DFT results

Formula, Space group, Case, Functional, Remark, Calculated electronic band gap [eV], experiment
silver thorium fluoride Ag₂ThF₆, "P-62m, #189", -, HSE06 hybrid DFT, -, 4.54, -
europium tin sulfide EuSnS₂, "Pmc2₁, #26", -, r²SCAN+rVV10, -, 0.00, -
cesium zirconium selenide Cs₂ZrSe₃, "Cmcm, #63", -, HSE06 hybrid DFT, -, 2.14, -
BaB₂O₃F₂, "R32, #155", -, DFT (PBE), -, 5.48, -
Li2Co2(PO4)(P2O7), P1, -, r²SCAN+U, -, 1.26, -
Cs-Li-Y-Bi compound Cs₂LiYBi₂, "P-4m2, #115", start: r²SCAN, GW (G0W0 from r²SCAN), -, 2.22, -
Sb₂Te₂Se, "R-3m, #166", -, HSE06 hybrid DFT, -, 0.15, "Sb2Te2Se (alloy, R-3m): band gap 0.42 eV (98 K, FTIR)"
barium iron germanide BaFe₄Ge₄, "P4/mmm, #123", -, r2SCAN meta-GGA, -, 0.00, -
InIBr₂, "C2/m, #12", -, HSEsol, -, 3.22, -
Co-Ni-Al compound CoNi₄Al₈, "R-3m, #166", -, r2SCAN meta-GGA, -, 0.00, -
copper hydroxide fluoride, "Pna2₁, #33", -, HSE06 hybrid DFT, -, 4.08, -
CrMnB2, Pmc21, -, DFT (PBE), -, 0.00, -
barium dysprosium gallium sulfide Ba₂DyGaS₅, "Cmc2₁, #36", -, DFT (PBE), 4f levels left out, 1.67, -
Cs4CoO2I2, Immm, -, r²SCAN+rVV10, -, 1.16, -
radium magnesium chloride Ra₂MgCl₆, "P2₁/c, #14", -, HSE06 hybrid DFT, -, 6.55, -
Mg(IO3)2, P21, -, HSE06 hybrid DFT, -, 4.99, -
Li₇Si₂O₁₀As, "Cm, #8", -, DD-RSH-CAM with spin-orbit coupling, -, 9.37, -
Na₂RbBO₃, "Pmmn, #59", -, r2SCAN meta-GGA, -, 3.37, -
WCl6, Cm, -, an optimally tuned hybrid with spin-orbit coupling, -, 3.18, -
SnAs₂Te₄, "R-3m, #166", -, r²SCAN+rVV10, -, 0.00, -
silicon dioxide, "R-3, #148", -, HSE06 hybrid DFT, -, 7.44, "SiO2 (α-quartz, P3121): band gap 8.9 eV"
NbI₃F₂, "P2₁/m, #11", -, r²SCAN+D4, -, 1.11, -
lead lutetium copper selenide PbLuCuSe₃, "Cmcm, #63", -, HSE06 hybrid DFT, -, 1.86, -
cesium manganese tungsten oxide Cs₂MnWO₆, "P-6m2, #187", -, r²SCAN+U, -, 2.44, -